DFT results

compound; symmetry; system; method; remark; result; observed
Ba2WO5(0 1 1) surface; #36; -; r2SCAN; -; γ_surf 0.5 J/m²; -
CaCeN2; #141; -; r2SCAN; -; bulk modulus B_0 130 GPa; -
Ca5La3Cu8O16; #123; -; r2SCAN; -; bulk modulus B_0 139 GPa; -
MoRe2B6; #63; -; LDA; -; "reflectance at a wavelength of 58.4 nm from time-dependent density functional theory 42.8 %; reflectance at a wavelength of 30.4 nm from time-dependent density functional theory 0.80 %; TDDFT absorption depth at 58.4 nm 5.7 nm; TDDFT absorption depth at 30.4 nm 22.5 nm"; -
Mg2Fe3GeSi2N8; P-4; double counting: fixed, bands: r2scan, kelvin: 600; r2SCAN+DMFT at 600 K with a fixed double counting, paramagnetic, with an assumed rate for phonons; sensitive to the assumed scattering; S(600 K) from paramagnetic DMFT 19 μV/K; -
Ca2Hf2ON3; R-3m; -; r2SCAN; -; "shear modulus 139 GPa; E 332 GPa"; -
Li5AgB6C6; #166; -; r2SCAN; -; "density ρ 3.23 g/cc; energy relative to competing phases 52 meV/atom; cohesion energy 5.53 eV per atom"; -
Sc3Rh4Sb3; #44; -; r2SCAN; -; E_f -1.0 eV per atom; -
Sr3LaBi3; C2; -; HSE06; -; theoretical band gap 0.9 eV; -
Ag3Cu8AuO6; #12; temperature: 600, bands: hse06, carriers: electrons, doping: 19; AMSET without the carriers' screening of phonons (r2SCAN's bands fitted to HSE06's, with spin-orbit coupling); -; "AMSET-predicted Seebeck coefficient α at 600 K for 10¹⁹ cm⁻³ electron doping -430 μV/K; n-type PF_max at 600 K calculated with AMSET 8.6 μW/(cm K²); n-type PF_max at 600 K (AMSET, best axis) 13.1 μW/(cm K²); AMSET peak σS² along the most favourable axis divided by σS² along the least favourable axis at equal n-type doping and 600 K 2.2; ZT at optimal n-type doping (T = 600 K, assumed κ_L) 0.41"; -
CuFeSeS; #25; temperature: 300; Boltzmann equation in r2SCAN; -; "mean relative phonon linewidth at 300 K (r2SCAN) 2.1 %; off-diagonal share of the lattice thermal conductivity at 300 K from r2SCAN Boltzmann transport 1.00 %"; -
HF(1 0 0) surface; #36; -; r2SCAN+rVV10; -; γ_surf 0.1 J/m²; -
Li5B3C11F2; #143; -; HSE06; -; E_f -0.6 eV per atom; -
Ti3O5; #9; -; r2SCAN+U with independent particles and r2SCAN+U's gap, at long wavelengths; -; "zero-frequency birefringence at the independent-particle level 0.378; static refractive index in the independent-particle approximation 2.71"; Ti3O5 (C2/m): refractive index = 2.32 (at 589 nm, greatest principal value)
C49-TiSi2(1 5 0) surface; -; -; r2SCAN; -; γ_surf 1.8 J/m²; -
Rb6GaP2; #72; -; r2SCAN; -; theoretical band gap 0.0 eV; -
Ti2PoO6(1 0 -1) surface; #5; -; r2SCAN; -; IP 6.7 eV; -
ScMoN2; #194; -; PBEsol; -; "density ρ 6.87 g/cc; energy relative to competing phases 104 meV/atom; density of states at the Fermi energy 0.76 per eV per atom"; -
YRh2Si2; #139; -; r2SCAN; -; "ρ_el-ph (T = 300 K, lowest-resistivity direction) 12.05 μΩ-cm; resistivity anisotropy ρ_max/ρ_min 2.16; phonon-limited resistivity at 77 K from the Ziman formula (r2SCAN) 2.19 μΩ-cm; temperature coefficient of the phonon-limited resistivity at 300 K in r2SCAN 0.395 % per K; Drude mean free time of electrons at 300 K from the r2SCAN functional 14.0 fs; r2SCAN plasma frequency 4.31 eV"; -
CoNi2Ga2Ge; #40; -; r2SCAN; -; "line resistivity at 8 nm linewidth and 300 K (square cross-section, r2SCAN with any spin-orbit coupling correction) 8.7 μΩ-cm; Drude momentum relaxation time of electrons at 300 K in r2SCAN, with any spin-orbit coupling correction included 22.0 fs; electrical resistivity due to phonon scattering at 77 K in the Ziman approximation, using r2SCAN with any correction for spin-orbit interaction 1.83 μΩ-cm; ħω_p (r2SCAN, incl. any SOC correction) 4.13 eV; temperature coefficient of the phonon-limited resistivity at 300 K (r2SCAN, with any spin-orbit correction) 0.369 % per K; resistivity anisotropy ρ_max/ρ_min 10.90"; -
K2BC3F; #25; -; HSE06; -; net spin moment 0.0 μB/atom; -
SrTiPd2Sb2; I-42d; -; r2SCAN; -; "density ρ 7.12 g/cc; energy relative to competing phases 72 meV/atom; cohesion energy 4.06 eV per atom"; -
SrSn2P2; R-3m; -; HSE06; -; theoretical band gap 0.1 eV; -
MgCd2Sb2; #164; -; r2SCAN; -; "density ρ 6.11 g/cc; energy relative to competing phases 29 meV/atom; cohesion energy 1.99 eV per atom; density of states at the Fermi energy 0.14 per eV per atom"; -
Mg5Zr2Sb4; #115; -; PBEsol; -; E_f -0.5 eV per atom; -
Mg2Al2C2S; #166; wavelength: 300, thickness: 2000, diameter: 50, bias: 3, gap: HSE06, bands: semilocal; a photodiode's simulation (drift-diffusion, with HSE06's gap and AMSET on r2SCAN's bands); -; "photodiode f_3dB 9.39 GHz; QE (λ = 300 nm) 100 %; bandwidth-efficiency product 9.38 GHz; photodiode saturation current density 872.1 A/cm²"; -
AlCrV2O8; #12; -; r2SCAN+U; without LO-TO splitting; highest phonon wavenumber at q = 0 (without LO–TO splitting) 967 cm⁻¹; -
Li2Si2O5; #39; -; r2SCAN; -; "κ_L along a at 300 K (BTE, r2SCAN) 9.04 W/m-K; κ_L along b at 300 K (r2SCAN, phonon BTE) 10.56 W/m-K; phonon thermal conductivity along the c axis at 300 K from r2SCAN Boltzmann transport calculations 14.50 W/m-K; phonon mean free path at 50% cumulative lattice thermal conductivity at 300 K (BTE, r2SCAN) 80.7 nm; κ_L (avg., isotopically pure, 300 K, r2SCAN-BTE) 11.46 W/m-K; 4-phonon to total scattering rate ratio for heat-carrying modes (phonon BTE, r2SCAN, 300 K) 11.5 %"; -
Bi2Co3O9; #197; -; r2SCAN; -; E_f -1.2 eV per atom; -
Zn2GeO4; P4122; -; r2SCAN; -; volume per atom 10 Å3/atom; Zn2GeO4 (R-3): volume = 13.41 Å³/atom (diffraction)
LiCaZn12; #226; -; LDA; -; E_f -0.2 eV per atom; -
CaHf3B8; #191; -; r2SCAN; -; "density ρ 8.87 g/cc; energy relative to competing phases 87 meV/atom; cohesion energy 6.72 eV per atom; density of states at the Fermi energy 0.15 per eV per atom"; -